Computed values

tetragonal intermetallic Ni₅Zn₂Al₃ in P4/mmm | PBE | lattice constant a: 2.864 Å | c-axis lattice parameter: 14.77 Å
orthorhombic ordered Sc₀.₅In₀.₂₅Al₀.₂₅N in Pmm2, point defect Ga_Al, substituted fraction x = 1/4 | r2SCAN | lattice constant a: 3.156 Å | unit-cell edge length b: 4.507 Å | c-axis lattice parameter: 6.259 Å | average distance from the impurity site to the 6 nearest atoms: 2.236 Å | lattice volume change on a per-atom basis: 0.605 %
Ti3VSi2C2 in P3m1 | r2SCAN | lattice constant a: 3.010 Å | c-axis lattice parameter: 12.64 Å
orthorhombic yttrium niobium boride (YNbB₄) in Pmmm, point defect Ta_Nb, substituted fraction x = 1/4 | PBEsol | lattice constant a: 3.150 Å | unit-cell edge length b: 3.517 Å | c-axis lattice parameter: 5.517 Å | average distance from the impurity site to the 12 nearest atoms: 2.507 Å | lattice volume change on a per-atom basis: -0.120 %
GaAlNP in P3m1 | LDA | lattice constant a: 3.455 Å | c-axis lattice parameter: 11.33 Å | ρ: 4.018 g/cc | mean NN distance: 2.046 Å | minimum interatomic distance: 1.869 Å
rhombohedral GeSi₁₃ in R3m | PBEsol | lattice constant a: 3.854 Å | c-axis lattice parameter: 66.06 Å
MoWN2 in P-6m2 | r2SCAN | lattice constant a: 2.864 Å | c-axis lattice parameter: 5.748 Å | ρ: 12.52 g/cc | mean NN distance: 2.174 Å | minimum interatomic distance: 2.157 Å
cubic Laves phase NbCr₂, point defect Mo_Nb, substituted fraction x = 1/8 | PBEsol | lattice constant a: 6.852 Å | average distance from the impurity site to the 16 nearest atoms: 2.862 Å | lattice volume change on a per-atom basis: -0.726 %
ZrTiSi2 in Pmn21 | PBE | lattice constant a: 3.726 Å | unit-cell edge length b: 6.771 Å | c-axis lattice parameter: 5.182 Å | ρ: 4.959 g/cc | mean NN distance: 2.545 Å | minimum interatomic distance: 2.443 Å
Sn5S4Se6 in P-3m1, P substituting for S (site 2 of 2), 8.33% P | PBE+D3(BJ) | lattice constant a: 3.793 Å | c-axis lattice parameter: 28.84 Å | average distance from the impurity site to the 3 nearest atoms: 2.623 Å | lattice volume change on a per-atom basis: -1.607 %
hexagonal intermetallic LaPt₅ in P6/mmm | r2SCAN | lattice constant a: 5.421 Å | c-axis lattice parameter: 4.406 Å [measured: a = 5.393, c = 4.381 Å (polycrystal, X-ray diffraction)]
rhombohedral AgInSSe in R3m, point defect Bi_S, substituted fraction x = 1/7 | PBEsol | lattice constant a: 3.907 Å | c-axis lattice parameter: 19.06 Å | average distance from the impurity site to the 6 nearest atoms: 2.921 Å | lattice volume change on a per-atom basis: 2.942 %
monoclinic H₁₂CrN₄Cl₂I in C2/m, point defect S_Cl, substituted fraction x = 1/4 | PBEsol | lattice constant a: 8.762 Å | unit-cell edge length b: 7.894 Å | c-axis lattice parameter: 8.067 Å | average distance from the impurity site to the 3 nearest atoms: 2.217 Å | lattice volume change on a per-atom basis: -1.247 %
Be2Li in Fd-3m | PBE | lattice constant a: 6.271 Å
KSn2Br5 in I4/mcm | PBE | lattice constant a: 8.473 Å | c-axis lattice parameter: 15.06 Å
monoclinic ordered WSe₀.₂₅S₁.₇₅ in Cm, point defect P_S (site 5 of 7), 7.14% P-doped | PBE+D3(BJ) | lattice constant a: 24.72 Å | unit-cell edge length b: 3.180 Å | c-axis lattice parameter: 5.505 Å | average distance from the impurity site to the 3 nearest atoms: 2.421 Å | lattice volume change on a per-atom basis: -0.826 %
A15 Ti3Ir in Pm-3n, Hg substituting for Ir, 1 in 8 | PBE | lattice constant a: 5.039 Å | average distance from the impurity site to the 12 nearest atoms: 2.893 Å | lattice volume change on a per-atom basis: 1.358 %
trigonal tantalum niobium nitride (TaNbN) in P31m, point defect Sb_Ta, 16.7% Sb-doped | r2SCAN | lattice constant a: 5.355 Å | c-axis lattice parameter: 5.009 Å | average distance from the impurity site to the 3 nearest atoms: 2.569 Å | lattice volume change on a per-atom basis: 2.874 %
hexagonal intermetallic HfLiGa in P-6m2 | PBE | lattice constant a: 4.402 Å | c-axis lattice parameter: 3.092 Å | ρ: 8.165 g/cc | mean NN distance: 2.686 Å | minimum interatomic distance: 2.541 Å
InGa2P3 in Imm2, Si substituting for P (next to 2 Ga and 2 In), under -1% of biaxial strain in the (001) plane (on the ordered crystal's own axes), 16.7% Si | PBEsol | lattice constant a: 3.897 Å | unit-cell edge length b: 11.71 Å | c-axis lattice parameter: 5.746 Å | average distance from the impurity site to the 4 nearest atoms: 2.466 Å | lattice volume change on a per-atom basis: 1.726 %
hexagonal intermetallic ThRhAl in P-62m, point defect Zn_Al, 16.7% Zn-doped | r2SCAN | lattice constant a: 7.161 Å | c-axis lattice parameter: 4.153 Å | average distance from the impurity site to the 6 nearest atoms: 2.815 Å | lattice volume change on a per-atom basis: -0.313 %
SiGe11 in P3m1 | PBE | lattice constant a: 4.046 Å | c-axis lattice parameter: 19.98 Å
hexagonal intermetallic Sc₃Al in P6₃/mmc, point defect Y_Sc, 16.7% Y-doped | r2SCAN | lattice constant a: 6.425 Å | c-axis lattice parameter: 5.091 Å | average distance from the impurity site to the 12 nearest atoms: 3.196 Å | lattice volume change on a per-atom basis: 4.238 %
trigonal Zr₃STe₅ in P3m1, point defect Bi_Te (site 4 of 5), substituted fraction x = 1/20 | PBE+D3(BJ) | lattice constant a: 3.816 Å | c-axis lattice parameter: 19.40 Å | average distance from the impurity site to the 3 nearest atoms: 3.034 Å | lattice volume change on a per-atom basis: -0.516 %